According to GGA-PBEsol, 2H-cuprous aluminate (P6₃/mmc, #194) has a volume of 9.9 Å³ per atom. In experiments on it, the volume is 9.99 Å³/atom (diffraction).
At the PBE+D3 level, orthorhombic ZnMg₃O₄ (Cmmm, #65) shows a volume of 9.5 Å³ per atom.
According to GGA-PBEsol, NZP-type Ti₄CaP₆O₂₄ (uniaxial strain ∥ [0001]: +0.75%) has a volume of 13.0 Å³ per atom.
At the GGA-PBEsol level, Mn2SeTe (P-6m2) shows a volume of 19.5 Å³ per atom.